DFT-PBE predicts that hexagonal PbBi5 (P-62m) (at a pressure of 6 GPa) (remark: doubtful) has a density of states N(E) averaged over approximately EF ± 0.2 eV of 0.524 states/eV per atom.
DFT-PBEsol gives cubic Cs2AuAsCl6 (Fm-3m) a ρ_calc of 4.593 g/cc, a mean nearest-neighbour distance of 2.745 Å, a cell parameter a of 10.28 Å and a ⟨d⟩ from the Cs site to its 12 NNs of 3.634 Å.
DFT-PBEsol gives monoclinic VPtTe4 (P2/m) (at a pressure of 4 GPa) a magnetization M of 0.26 μB per atom.
HSEsol gives a 2D form of HfZrSnSe6 an ionization energy of 6.31 eV.
DFT-PBE predicts that rhombohedral AgAlSSe (R3m) (biaxial ε∥ = -3%, (0001) plane) has an E(ε) − E(0) of 10.73 meV/atom and an average of the two in-plane principal stresses (tension taken as positive) of -2.238 GPa.
LAK predicts that La2O3 (Pbcn) has a volume per atom of 17.7 Å^3/atom. Experimentally, La2O3 (Ia-3) has a volume of 18.62 Å³/atom (diffraction).
DFT-PBEsol predicts that rhombohedral LiFePO4 (R-3) (biaxial ε∥ = +1.5%, (0001) plane) (remark: not the ground state) has a magnetization M of 0.00 μB per atom. Experimentally, unstrained LiFePO4 (orthorhombic olivine, Pnma) has a saturation moment per atom of 0.6286 μB (single crystal, in a saturating field, 5 K, pulsed-field magnetization).
PET-OMAD-S (machine-learned potential) predicts that B1 LiCl (biaxial ε∥ = +2.4%, (110) plane) has a volume per atom of 16.8 Å^3/atom. In experiments on unstrained LiCl (Fm-3m), the volume is 17.00 Å³/atom (diffraction).
DFT (LDA) predicts that Hf2GeSiO8 (C2/m) has a ρ_calc of 7.875 g/cc, a mean nearest-neighbour distance of 1.857 Å, a cell parameter a of 9.095 Å, a unit cell dimension b of 5.953 Å, a c lattice constant of 4.563 Å and an angle between the a and c axes of the conventional cell of 91.14 degrees.
PBE+U gives cubic In2Mn2O7 (Fd-3m) a largest atomic spin magnetic moment of 3.190 μB.
DFT-PBE predicts that a 2D form of WReS3Se (uniaxial ΔL/L0 = -3% along the in-plane direction orthogonal to a shortest lattice vector) (remark: doubtful) has a WF of 4.15 eV.
PBE+rVV10L predicts that NaNbSeS (P-6m2) has a me* of 0.52 m₀.
DFT-PBE gives orthorhombic NaGe3P3 (Pmc21) (-3% equibiaxial strain in (001), other strain components zero) a mean nearest-neighbour distance of 2.434 Å, a shortest center-to-vertex distance in the P coordination polyhedron of 2.337 Å and a longest center-to-vertex distance in the P coordination polyhedron of 2.395 Å.
DFT-PBEsol predicts that monoclinic SnSiO4 (P21) (+1% equibiaxial strain in (010), other strain components zero) has a mean nearest-neighbour distance of 1.745 Å, a shortest center-to-vertex distance in the Sn coordination polyhedron of 1.937 Å and a longest center-to-vertex distance in the Sn coordination polyhedron of 2.179 Å.
DFT (LDA) gives AlGaAs2 (P3m1) (on the lattice of AlGaP2) a calculated bandgap of 1.09 eV.
MACE-MPA-0 (machine-learned potential) gives rhombohedral PFeNi2O6 (R3) a B0 of 210 GPa.
DFT (LDA) gives hexagonal EuCuP (P63/mmc) a largest atomic spin magnetic moment of 6.519 μB.
DFT-PBE gives delta′-NbN a lowest optical-branch frequency at the BZ center (negative for an imaginary mode) of 168.6 1/cm.
DFT-PBEsol predicts that orthorhombic Mg3Hf2O7 (Cmc21) has a formation energy per atom of -3.16 eV per atom.
DFT (LDA) gives cubic YAu (Pm-3m) (keeping the YCu lattice) a density of states N(E) averaged over approximately EF ± 0.2 eV of 0.634 states/eV per atom and a Fermi velocity averaged over the Fermi surface of 6.271 10⁵ m/s.
PW91 gives orthorhombic TiVSi4 (F222) a formation energy per atom of -0.48 eV per atom.
LAK predicts that monoclinic In4BP5 (Cm) (remark: doubtful: it includes the strain energy of another functional's geometry) has a formation energy per atom of -0.26 eV per atom.
PET-OMat-S (machine-learned potential) predicts that orthorhombic Mn2PtNi5 (Pmmm) (uniaxially strained by -1% along [100]) has an E(ε) − E(0) of 0.592 meV/atom and a uniaxial stress σ (positive in tension) of -1.519 GPa.
PET-OMat-S+D3(BJ) (machine-learned potential) predicts that orthorhombic In2Ga2P3Sb (Amm2) (chemically ordered, Amm2) has a volume per atom of 24.9 Å^3/atom.
PET-MAD-S 1.6 (machine-learned potential) gives orthorhombic BeGeCTe (I212121) a shear modulus (VRH average) of 54.45 GPa and a Hill Young's modulus EH of 137.1 GPa.
DFT-PBEsol predicts that trigonal Ga6SbAs5 (P3m1) (biaxial ε∥ = +3%, (11-20) plane) has an out-of-plane strain ε⊥ for the (11-20) orientation of -1.654 %.
DFT-PBE gives alpha-GeTe (R3m) (+2.25% equibiaxial strain in (0001), other strain components zero) a lowest optical-branch frequency at the BZ center (negative for an imaginary mode) of 78.45 1/cm.
PBE+D3(BJ) predicts that a 2D form of AgInI2 has a calculated minimum direct band gap of 2.214 eV.
LAK predicts that PbSn4Se5 (I4/mmm) has a volume per atom of 30.5 Å^3/atom.
DFT (LDA) predicts that MnFe (Pm-3m) has a density of states N(E) averaged over approximately EF ± 0.2 eV of 1.167 states/eV per atom, a Fermi velocity averaged over the Fermi surface of 3.047 10⁵ m/s, a DOS spin polarization near EF of 52.07 % and a largest atomic spin magnetic moment of 1.559 μB.
DFT (LDA) predicts that argutite (GeO2) (at a pressure of 9 GPa) has an average high-frequency dielectric constant of 4.261, a n∞ (orientational average) of 2.064 and a birefringence Δn (ne − no) of 0.079. Measurements on GeO2 (P42/mnm) at ambient pressure find an electronic permittivity of 4.1 (in the basal plane). Measurements on GeO2 (crystalline, 6-coordinated Ge, P42/mnm) at ambient pressure find a refractive index of 2.016 (at 589 nm, mean over crystal directions if anisotropic). Measurements on GeO2 (hexagonal, P3121) at ambient pressure find a size of the birefringence of 0.04.
AM05 predicts that rhombohedral Co2NiCu (R3m) (biaxial ε∥ = +0.8%, (10-10) plane) has a calculated bandgap of 0.00 eV.